{"formula": "trigonal In₃CuCo", "sg": "P3m1, No. 156", "case": "+2% (112̄0) biaxial strain", "xc": "PBEsol", "V/N [Å³ per atom]": 18.2}
{"formula": "rhombohedral Ga₅InBSb₇", "sg": "R3m, No. 160", "xc": "PET-OMAD-S (machine-learned potential)", "V/N [Å³ per atom]": 27.7}
{"formula": "tetragonal Ga₂PdCaGe", "sg": "I4mm, No. 107", "xc": "HSE06", "V/N [Å³ per atom]": 19.2}
{"formula": "orthorhombic Zn₂PN₃", "sg": "Cmc2₁, No. 36", "case": "ε_[100] = -2%, uniaxial", "xc": "PET-OMat-S (machine-learned potential)", "V/N [Å³ per atom]": 10.7}
{"formula": "cubic InGaAgLa", "sg": "F4̄3m, No. 216", "xc": "MACE-MPA-0 (machine-learned potential)", "V/N [Å³ per atom]": 23.4}
{"formula": "HfTi2B6", "sg": "P6/mmm", "xc": "HSE12", "V/N [Å³ per atom]": 8.9}
{"formula": "rhombohedral GeBiSe₃", "sg": "R3̄, No. 148", "xc": "optPBE-vdW", "V/N [Å³ per atom]": 29.4}
{"formula": "tetragonal Be₂BaP₂", "sg": "I4/mmm, No. 139", "xc": "MACE-MPA-0 (machine-learned potential)", "V/N [Å³ per atom]": 18.5}
{"formula": "tetragonal Li₅PS", "sg": "P4/mmm, No. 123", "xc": "vdW-DF-cx", "V/N [Å³ per atom]": 14.3}
{"formula": "3R-silver indium oxide", "xc": "LDA", "V/N [Å³ per atom]": 14.1, "experimental value": "volume 14.63 Å³/atom (diffraction)"}
{"formula": "Hf3Fe2Ni", "sg": "P4/mmm", "xc": "HISS", "V/N [Å³ per atom]": 15.6}
{"formula": "triclinic Ga₂Sb₂TeS₃Se₂", "sg": "P1, No. 1", "xc": "r2SCAN", "V/N [Å³ per atom]": 29.6}
{"formula": "AgF", "sg": "P63/mmc", "xc": "HISS", "remark": "doubtful: it relaxed to a cell whose proportions differ from the given one's by over 8%", "V/N [Å³ per atom]": 15.0, "experimental value": "AgF (Fm-3m): volume 14.89 Å³/atom (diffraction)"}
{"formula": "monoclinic Li₃Fr₂Br₅", "sg": "C2/m, No. 12", "xc": "SOGGA", "V/N [Å³ per atom]": 30.7}
{"formula": "TiRh3", "sg": "Pm-3m", "case": "-3% uniaxial strain along [111]", "xc": "PBEsol", "V/N [Å³ per atom]": 13.5, "experimental value": "unstrained TiRh3 (Pm-3m): volume 13.96 Å³/atom (diffraction)"}
{"formula": "tetragonal CuLaCa₂Ba", "sg": "P4/mmm, No. 123", "xc": "r2SCAN", "V/N [Å³ per atom]": 39.6}